| crystal | symmetry | measured | theory | formation energy from the elements [eV per atom] |
|---|---|---|---|---|
| Pt2Al | Pnma, no. 62 | Pt2Al (Pmma): formation enthalpy = -264 kJ/mol (quoted from the de Boer 1988 and Pretorius 1991 compilations) | DFT (PBEsol) | -0.86 |